Calculations on InAl2 (space group I4/mmm) with hybrid DFT (HSE06) (remark: doubtful: it relaxed to a cell whose proportions differ from the given one's by over 8%) yield a ΔHf of 0.1 eV atom⁻¹. With DFT-PBEsol, we obtain for Rb2K2HgP2 (space group R-3m) a θD from elastic constants of 158.3 K. With PET-OMat-S (machine-learned potential), we obtain for MgZnIn4Se8 (space group R3m) a GH of 12.95 GPa, a Young's modulus (Voigt–Reuss–Hill average) of 35.75 GPa, an elastic modulus C11 of 84.27 GPa, an elastic modulus C12 of 39.13 GPa, an elastic modulus C13 of 29.07 GPa and an elastic modulus C33 of 84.39 GPa. Calculations on FePd2Se2 (space group Ibam) (-2.4% uniaxial strain along [010], other dimensions held) with DFT (r2SCAN) yield a near-Fermi-level density of states (DOS, window half-width ≈ 0.2 eV) of 0.568 states/eV per atom, a spin polarization around the Fermi energy of -1.35 % and a highest spin moment of any atom of 2.740 μ_B. Calculations on Hg2Zn6SeSTe6 (space group Cm) with hybrid DFT (HSE06) (remark: doubtful: two programs disagree under PBEsol) yield a theoretical band-gap energy of 1.0 eV. With DFT-PBEsol, we obtain for W3InO9 (space group P6mm) a near-Fermi-level density of states (DOS, window half-width ≈ 0.4 eV) of 0.184 states/eV per atom. With PET-OMAD-S (machine-learned potential), we obtain for SrCaPd2In4Si2 (space group C2) a ΔHf of -0.4 eV atom⁻¹. Calculations on CuAl2 (space group I4/mmm) with hybrid DFT (HSE06) yield a ΔHf of -0.1 eV atom⁻¹. As measured, CuAl2 (θ, I4/mcm) has a formation enthalpy of -40.2 kJ/mol, or -0.139 eV/atom. Calculations on VCu8 (space group I4/mmm) (+4.5% uniaxial strain along [001]) with DFT-PBEsol (remark: not the ground state) yield an average volume per atom of 12 Å³ per atom. With DFT-PBEsol, we obtain for TiCo (space group Pm-3m) a near-Fermi-level density of states (DOS, window half-width ≈ 0.2 eV) of 1.146 states/eV per atom, an average vF of 3.220 10⁵ m/s, a spin polarization around the Fermi energy of 10.30 % and a highest spin moment of any atom of 0.748 μ_B. With DFT-PBEsol, we obtain for NiRhPdGa (space group F-43m) (-1% biaxial strain in the (001) plane) a ρ of 10.80 g/cm3, a mean nearest-neighbour (NN) spacing of 2.565 Å, a smallest first-neighbour distance of palladium of 2.565 Å, a distance from Pd to its farthest first-shell neighbor of 2.565 Å and a lattice strain perpendicular to the (001) planes of 1.800 %. With DFT-PBEsol, we obtain for AgCu4NiBi2 (space group Pm) an average volume per atom of 16 Å³ per atom. Calculations on CrPd2Ag (space group P4/mmm) (at 4 GPa) with hybrid DFT (HSE06) yield a magnetization M of 1.0 μB per atom. Calculations on tetragonal BiOBr (-1.5% biaxial strain in the (001) plane) with rev-vdW-DF2 yield an average volume per atom of 21 Å³ per atom. As measured, unstrained BiOBr (P4/nmm) has a volume of 20.64 Å³/atom (diffraction). Calculations on KUF6 (space group R-3) with DFT (r2SCAN) yield a ΔHf of -3.7 eV atom⁻¹. Experimentally, KUF6 (C2/m) has a formation enthalpy of -2715 kJ/mol (298.15 K, solution calorimetry). With DFT (r2SCAN), we obtain for Rb3ReH6 (space group Fm-3m) (on the lattice of Cs3ReH6) a theoretical band-gap energy of 0.0 eV. Calculations on Ca2AlO4 (space group I4/mmm) with SevenNet-l3i5 (machine-learned potential) yield a ΔHf of -2.7 eV atom⁻¹. Calculations on Zn2AlNSe2 (space group Cmc2_1) with DFT-PBEsol yield a ΔHf of -0.7 eV atom⁻¹. With DFT-PBEsol, we obtain for Ni2Mo (space group P63/mmc) a ρ of 9.997 g/cm3, a mean nearest-neighbour (NN) spacing of 2.429 Å, an a of 4.634 Å, a lattice parameter c of 7.621 Å and an average distance from the Ni site to its 6 nearest neighbors of 2.328 Å. With DFT (r2SCAN), we obtain for ZnS (space group P63mc) (+2.25% uniaxial strain along [1-100]) an average volume per atom of 20 Å³ per atom. As measured, unstrained ZnS (16-layer polytype, P63mc) has a volume of 19.78 Å³/atom (diffraction). Calculations on Nb2MoO8 (space group Cmm2) with GW (G0W0 from PBE) yield a theoretical lowest direct bandgap of 2.905 eV and a median energy of optical excitations of 6.623 eV. With r2SCANh, we obtain for InMnGaCl6 (space group P312) (spins alternating (10-11) planes) a theoretical band-gap energy of 3.0 eV. Calculations on CO2-III (space group Cmce) (at 4 GPa) with PET-MAD-S 1.6+D3(BJ) (machine-learned potential) yield an average volume per atom of 11 Å³ per atom. Experimentally, CO2 (Pa-3) at ambient pressure has a volume of 14.82 Å³/atom (150 K, diffraction). With DFT-PBEsol, we obtain for SrLaCd2Si2 (space group Pmma) an average volume per atom of 25 Å³ per atom. With r2SCAN+D3(BJ), we obtain for KOsOCl4 (space group C2/m) an average volume per atom of 22 Å³ per atom. With PET-MAD-S 1.6 (machine-learned potential), we obtain for NaLiGeTeO6 (space group R3) (+1% biaxial strain in the (0001) plane) a ΔE vs. the undeformed cell of 2.486 meV per atom and a mean in-plane stress σ∥ (positive = tensile) of 3.366 GPa. Calculations on face-centered cubic Rh (-1.2% uniaxial strain along [111]) with DFT (r2SCAN) yield an average volume per atom of 14 Å³ per atom. Experiment gives unstrained Rh (Fm-3m) a volume of 13.75 Å³/atom (diffraction). With DFT-PBEsol, we obtain for CdZnSSe (space group R3m) (+1.12% shear strain between [1-100] and [0001]) a reciprocal of the direction-averaged inverse hole effective mass of 0.275 m_0, a ΔE vs. the undeformed cell of 0.157 meV per atom and a τ of 0.194 GPa. With DFT-PBEsol, we obtain for Mn2FeCoC4 (space group I-4) an a of 4.232 Å, a lattice parameter c of 8.461 Å, a ρ of 5.975 g/cm3, a mean nearest-neighbour (NN) spacing of 1.825 Å, a smallest first-neighbour distance of iron of 1.818 Å and a distance from Fe to its farthest first-shell neighbor of 1.818 Å. With MACE-MPA-0 (machine-learned potential), we obtain for Mn3Co3Al5Ge (space group Cmm2) a ΔHf of -0.4 eV atom⁻¹. Calculations on Ti2Co3Ga (space group R-3m) with WC yield an average volume per atom of 13 Å³ per atom. With DFT-PBEsol, we obtain for Pb3In2O5Se (space group P4/mmm) (on the lattice of Ba3In2O5Se) (remark: doubtful: the gap is so narrow that the bands may be crossed or inverted) a theoretical lowest direct bandgap of 0.386 eV.